{"formula": "trigonal LiNiSSe", "sg": "P3m1", "case": "(112̄0) slab, 3.5 Å film", "xc": "PBE+rVV10L", "work function φ [eV]": 5.36}
{"formula": "orthorhombic gallium aluminum arsenide (Ga₂AlAs₃)", "sg": "Imm2", "xc": "r²SCAN", "lattice parameter along the a axis [Å]": 4.014, "unit-cell edge length b [Å]": 12.03, "unit cell dimension c [Å]": 5.666, "mass per unit volume [g/cc]": 4.748, "⟨dNN⟩ [Å]": 2.453, "minimum nearest-neighbour distance [Å]": 2.453}
{"formula": "B2 cobalt aluminide", "sg": "Pm3̄m", "case": "(110) slab, 9.9 Å film", "xc": "LDA", "⟨dNN⟩ [Å]": 2.389, "vertical distance between the film's topmost and bottommost nuclei [Å]": 8.132, "minimum nearest-neighbour distance [Å]": 2.345}
{"formula": "hexagonal vanadium molybdenum nitride (VMoN₂)", "sg": "P6̄m2", "xc": "LDA", "DOS near EF (about ±0.2 eV) [states/eV per atom]": 0.378, "⟨vF⟩ [10⁵ m/s]": 3.845}
{"formula": "rhombohedral scandium zinc gallium oxide (ScZnGaO₄)", "sg": "R3m", "xc": "GGA-PBEsol", "lattice parameter along the a axis [Å]": 3.285, "unit cell dimension c [Å]": 26.12, "mass per unit volume [g/cc]": 4.980, "⟨dNN⟩ [Å]": 1.991, "mean Ga–neighbor distance (6 nearest neighbors) [Å]": 2.109}
{"formula": "rhombohedral Mg₂SSe", "sg": "R3̄m", "case": "(112̄0) slab, 3.8 Å film", "xc": "GGA-PBEsol", "ionization potential (IP) [eV]": 5.31}
{"formula": "La3YO6", "sg": "Cm", "case": "neutral La vacancy (site 2 of 3), 30-atom cell", "xc": "LDA", "calculated max. energy gap near EF [eV]": 3.829, "calculated HOMO-LUMO energy gap ΔEHL [eV]": 0.000}
{"formula": "rhombohedral magnesium zinc selenide (MgZnSe₂)", "sg": "R3m", "case": "neutral Zn self-interstitial (Znᵢ), 28-atom cell, from the pure elements", "xc": "AM05", "remark": "doubtful: it includes the strain energy of another functional's geometry", "energy of formation [eV]": 2.48}
{"formula": "β-silicon nitride", "sg": "P6₃/m", "case": "neutral interstitial O atom (Oᵢ), 28-atom cell, N-rich", "xc": "GGA-PBEsol", "energy of formation [eV]": 1.42}
{"formula": "δ-molybdenum mononitride", "sg": "P6₃mc", "case": "neutral Mo-site vacancy (V_{Mo}) (site 2 of 2), 32-atom cell", "xc": "LDA", "DOS near EF (about ±0.4 eV) [states/eV per atom]": 0.429}
{"formula": "orthorhombic gallium aluminum arsenide (GaAl₄As₅)", "sg": "Imm2", "case": "neutral As-on-Al antisite (As_{Al}) (site 2 of 2), 30-atom cell", "xc": "GGA-PBE", "average outward breathing displacement of the defect's nearest neighbours [Å]": 0.137, "largest displacement of a host atom [Å]": 0.143}
{"formula": "YCl", "sg": "R-3m", "case": "sheet, 1 layer", "xc": "r²SCAN+rVV10", "DOS near EF (about ±0.2 eV) [states/eV per atom]": 1.801}
{"formula": "niccolite (nickel arsenide)", "case": "(112̄0) slab, 7.2 Å film", "xc": "LDA", "work function φ [eV]": 5.18}
{"formula": "rhombohedral Al₅PAs₄", "sg": "R3m", "xc": "LDA", "calculated max. energy gap near EF [eV]": 1.332, "calculated HOMO-LUMO energy gap ΔEHL [eV]": 1.332}
{"formula": "Ti3AlO6", "sg": "R3", "xc": "GGA-PBEsol", "DOS near EF (about ±0.4 eV) [states/eV per atom]": 0.561, "energy of mixing ΔE_mix (reference states: Al₂O₃ and Ti₂O₃, both in space group R3̄c) [meV/atom]": 75.08}
{"formula": "beta-molybdenum disilicide", "sg": "P6₂22", "xc": "r²SCAN", "lattice parameter along the a axis [Å]": 4.587, "unit cell dimension c [Å]": 6.578, "mass per unit volume [g/cc]": 6.322, "⟨dNN⟩ [Å]": 2.556, "minimum nearest-neighbour distance [Å]": 2.550, "experiment": "a = 4.64 Å, density = 6.29 g/cm³ (C40, hexagonal, X-ray)"}
{"formula": "hexagonal GST-147", "sg": "P3̄m1", "case": "Bi at the Sb position (Bi_{Sb}) (site 2 of 2), 1 in 16", "xc": "rVV10", "ΔE_sub [eV]": -0.24}
{"formula": "rhombohedral gallium zinc aluminum oxide (GaZnAlO₄)", "sg": "R3m", "xc": "GGA-PBEsol", "lattice parameter along the a axis [Å]": 3.124, "unit cell dimension c [Å]": 25.70}
{"formula": "monoclinic indium aluminum gallium oxide (InAlGa₂O₆)", "sg": "Cm", "xc": "GGA-PBE", "directional harmonic mean hole mass ⟨1/mh*⟩⁻¹ [m_e]": 2.843}
{"formula": "monoclinic In₅AlN₄AsP", "sg": "Cm", "xc": "PET-MAD-S 1.6 (machine-learned potential)", "modulus of rigidity (Hill average) [GPa]": 43.61, "Young's modulus (Voigt–Reuss–Hill average) [GPa]": 114.9, "maximum zone-centre vibrational frequency of the computational cell [1/cm]": 677.6, "energy of mixing ΔE_mix (reference states: In₅AlN₄P₂ and In₅AlN₄As₂, both in space group Cm) [meV/atom]": -3.003}
{"formula": "InGaSe2", "sg": "P63mc", "case": "sheet, 2 layers", "xc": "r²SCAN+D4", "remark": "doubtful", "EA [eV]": 4.58}
{"formula": "D022 titanium trialuminide", "sg": "I4/mmm", "xc": "r²SCAN", "calculated Eg [eV]": 0.00, "experiment": "TiAl3 (phase not stated): band gap = 0 eV (metallic, no gap)"}
{"formula": "trigonal TlGaSeTe", "sg": "P3m1", "case": "2D form, 1 layer", "xc": "PBE+D3(BJ)", "remark": "doubtful", "ionization potential (IP) [eV]": 5.14}
{"formula": "fluorite-type Al₂Cu", "case": "neutral Al-site vacancy (V_{Al}), 24-atom cell", "xc": "GGA-PBEsol", "DOS near EF (about ±0.4 eV) [states/eV per atom]": 0.331}